First-principles data

| formula | symmetry | case | functional | remark | theoretical band gap [eV] | measured |
|---|---|---|---|---|---|---|
| Sb₂SeTe₂ | No. 2 | - | PBEsol+D3(BJ) | doubtful: the gap is so narrow that the bands may be crossed or inverted | 0.05 | Sb2SeTe2 (alloy, R-3m): band gap 0.24 eV (300 K, infrared transmission) |
| GaRhTiV | No. 216 | - | HSE06 | - | 0.78 | - |
| AuBiOSe | No. 67 | - | HSE06 | - | 0.39 | - |
| CuGe₂Hf | No. 129 | - | AM05 | - | 0.00 | band gap 0 eV (a metal, no gap) |
| ordered ZnS₀.₇₅Te₀.₂₅ | No. 8 | - | B1WC | - | 1.19 | - |
| P₂SbSn₄ | No. 166 | (101̄1) face, d_slab = 3.5 Å | HSE06 | - | 0.00 | - |
| ordered Mg₀.₄Cd₀.₆S₀.₆Te₀.₄ | No. 160 | (112̄0) face, d_slab = 4.3 Å | HSE06 | - | 3.33 | - |
| ordered PbSe₀.₇₅Te₀.₂₅ | No. 11 | - | r2SCAN | - | 0.76 | - |
| AsBaO₆V | No. 149 | (112̄0) face, d_slab = 10.0 Å | HISS | - | 4.64 | - |
| Ca2Cu2Ga | C2/c | - | r2SCAN | - | 0.00 | - |
| Ta2Pd | Fmmm | (001) surface, 12.8 Å film | PBEsol+DMFT | - | 0.00 | - |
| CuGe₂La₂Ni | No. 187 | - | HISS+SOC | - | 0.00 | - |
| Ag | - | - | HSE06 | - | 0.00 | band gap 0 eV (a metal, no gap) |
| ordered Rb₀.₆Li₀.₄I | No. 71 | (010) face, d_slab = 12.2 Å | HISS | - | 4.66 | - |
| MoIr2 | Pnma | (100) surface, 7.1 Å film | HSE06 | - | 0.00 | - |
| AuBi₆Ni₂Pt | No. 6 | - | LDA | - | 0.00 | - |
| MoV₂ | - | (110) surface slab, ~11 Å thick, outermost V replaced by Ge | HSE06 | - | 0.00 | - |
| Gd₂OS₂ | No. 14 | - | r2SCAN | - | 2.63 | - |
| Cl₄KOOs | No. 2 | - | r²SCAN+D3(BJ) | - | 0.00 | - |
| Al₃Cu₂NiY₃ | No. 189 | - | PBEsol | - | 0.00 | - |
| CoFe₂ | No. 164 | (101̄0) face, d_slab = 13.7 Å | HSE06 | - | 0.00 | - |
| FePdRh | No. 129 | - | HSE12 | - | 0.00 | - |
| Cu₄Ni | No. 139 | (101) face, d_slab = 7.4 Å | HISS | - | 0.00 | bulk Cu0.8Ni0.2 (alloy): band gap 0 eV (metallic, no gap) |
| Tl2Cu2SnSe4 | Fmm2 | (110) surface, 12.0 Å film | PBEsol | - | 0.60 | - |
| monoclinic P₂W | - | (100) face, d_slab = 11.1 Å | HSE06 | - | 0.00 | bulk P2W (Cmc21): band gap 0 eV (a metal, no gap) |
| NOZr₆ | No. 149 | - | r2SCAN | - | 0.00 | - |
| ordered Ga₀.₂₅Al₀.₇₅As₀.₇₅Sb₀.₂₅ | No. 156 | (112̄0) face, d_slab = 8.2 Å | PBEsol | - | 1.25 | - |
| D03 Ta₃W | No. 225 | (110) face, d_slab = 9.2 Å | r2SCAN | - | 0.00 | - |
| ScZn₂Zr | No. 225 | - | HSE12s+SOC | - | 0.00 | - |
| L21 AlTiZr₂ | - | (110) face, d_slab = 4.8 Å | HSEsol | - | 0.00 | - |
| Al₃Ti₂Zn | No. 194 | (101̄0) face, d_slab = 13.3 Å | HSE06 | - | 0.00 | - |
| IrRu | No. 187 | - | HSE12s | - | 0.00 | - |